DFT results

r²SCAN+rVV10 gives monoclinic In2Ga2S3Se in Cm, No. 8 (remark: without LO-TO splitting) a highest zone-center phonon frequency of 338 cm-1.
PET-OMAD-S (machine-learned potential) predicts that hexagonal HfZrB4 in P6/mmm, No. 191 (remark: without LO-TO splitting) has a highest zone-center phonon frequency of 750 cm-1.
HSE06 predicts that orthorhombic Ir5Pt in Cmmm, No. 65 (under biaxial strain of +1% in the (001) plane) (remark: without LO-TO splitting) has a highest zone-center phonon frequency of 204 cm-1.
rVV10 predicts that Ar in Pm-3n (remark: without LO-TO splitting) has a highest zone-center phonon frequency of 126 cm-1.
HSE06 gives trigonal LiTlHfF6 in P312, No. 149 (remark: without LO-TO splitting) a highest zone-center phonon frequency of 585 cm-1.
r²SCAN+rVV10 predicts that rhombohedral GeBi2Te4 in R-3m, No. 166 (+0.75% [1-100] uniaxial strain) (remark: without LO-TO splitting) has a highest zone-center phonon frequency of 152 cm-1. Experiment gives unstrained GeBi2Te4 (R-3m) a highest zone-centre phonon of 152 cm⁻¹ (single crystal, 300 K, Raman scattering).
LDA predicts that orthorhombic In3GaPAs3 in Amm2, No. 38 (remark: without LO-TO splitting) has a highest zone-center phonon frequency of 305 cm-1.
PBEsol gives TaSi4C5 in P3m1 (remark: without LO-TO splitting) a highest zone-center phonon frequency of 865 cm-1.
r²SCAN gives tetragonal Cd3SnSe4 in I-42m, No. 121 (+2% [100] uniaxial strain) (remark: without LO-TO splitting) a highest zone-center phonon frequency of 174 cm-1.
PET-MAD-S 1.6 (machine-learned potential) predicts that MgCu2SiSeTe3 in Cm (+0.75% biaxial strain in the (001) plane) (remark: without LO-TO splitting) has a highest zone-center phonon frequency of 364 cm-1.
PET-OMAD-S+D3(BJ) (machine-learned potential) predicts that BBr3 in P63/m (at 2 GPa) (remark: without LO-TO splitting) has a highest zone-center phonon frequency of 800 cm-1.
r²SCAN gives orthorhombic SnNbGe2 in Pmc21, No. 26 (remark: without LO-TO splitting) a highest zone-center phonon frequency of 259 cm-1.
PET-OMat-S (machine-learned potential) predicts that monoclinic InGa3As3Sb in Pm, No. 6 (same cell size and shape as InGa3P3Sb) (remark: without LO-TO splitting) has a highest zone-center phonon frequency of 267 cm-1.
r²SCAN+D3(BJ) gives trigonal BaPtTeO6 in P312, No. 149 (remark: without LO-TO splitting) a highest zone-center phonon frequency of 673 cm-1.
PBEsol gives rhombohedral La2ScInO6 in R-3, No. 148 (same cell size and shape as La2AlInO6) (remark: without LO-TO splitting) a highest zone-center phonon frequency of 765 cm-1.
PBEsol predicts that monoclinic Ba2Bi2O2S3 in C2/m, No. 12 (under biaxial strain of -2.25% in the (100) plane) (remark: without LO-TO splitting) has a highest zone-center phonon frequency of 549 cm-1.
r²SCAN gives hexagonal BaTiAs2 in P63/mmc, No. 194 (under biaxial strain of +3.6% in the (0001) plane) (remark: without LO-TO splitting) a highest zone-center phonon frequency of 236 cm-1.
WC gives BaCuTe2 in I-4m2 (remark: without LO-TO splitting) a highest zone-center phonon frequency of 180 cm-1.
r²SCAN predicts that MgYPd2 in Fm-3m (remark: without LO-TO splitting) has a highest zone-center phonon frequency of 233 cm-1.
r²SCAN gives tetragonal LaRhP in I41md, No. 109 (-0.8% [110] uniaxial strain) (remark: without LO-TO splitting) a highest zone-center phonon frequency of 317 cm-1.
PET-OMat-S (machine-learned potential) gives orthorhombic ZrNiGeSi in Pmn21, No. 31 (remark: without LO-TO splitting) a highest zone-center phonon frequency of 344 cm-1.
r²SCAN gives orthorhombic Ga5AlN6 in Cmmm, No. 65 (remark: without LO-TO splitting) a highest zone-center phonon frequency of 658 cm-1.
PET-MAD-S 1.6 (machine-learned potential) gives orthorhombic SnC (tin carbide) in Imm2, No. 44 (remark: without LO-TO splitting) a highest zone-center phonon frequency of 939 cm-1.
PBEsol gives trigonal MgTlO6I in P312, No. 149 (remark: without LO-TO splitting) a highest zone-center phonon frequency of 680 cm-1.
r²SCAN gives orthorhombic MnNiO2 in Cmmm, No. 65 (external pressure of 4 GPa) (remark: without LO-TO splitting) a highest zone-center phonon frequency of 526 cm-1.
PBEsol gives orthorhombic In3AlP3Sb in Pmm2, No. 25 ((100) plane strained biaxially by +3%, remaining dimensions unchanged) (remark: without LO-TO splitting) a highest zone-center phonon frequency of 345 cm-1.
PET-OMat-S (machine-learned potential) predicts that rhombohedral HgSnAsSb in R3m, No. 160 (remark: without LO-TO splitting) has a highest zone-center phonon frequency of 203 cm-1.
HSE06 gives cubic PtAlSn in F-43m, No. 216 (remark: without LO-TO splitting) a highest zone-center phonon frequency of 222 cm-1.
MACE-MPA-0 (machine-learned potential) predicts that tetragonal WCuNi2 in I-4m2, No. 119 (same cell size and shape as WPtNi2) (remark: without LO-TO splitting) has a highest zone-center phonon frequency of 199 cm-1.
PBEsol predicts that rhombohedral Al2PSb in R3m, No. 160 (external pressure of 3 GPa) (remark: without LO-TO splitting) has a highest zone-center phonon frequency of 447 cm-1.
r²SCAN+D3(BJ) gives monoclinic BiPTe2S in P2/m, No. 10 (remark: without LO-TO splitting) a highest zone-center phonon frequency of 276 cm-1.
r²SCAN predicts that alpha-ThSi2-type lanthanum digermanide (+1% [001] uniaxial strain) (remark: without LO-TO splitting) has a highest zone-center phonon frequency of 201 cm-1.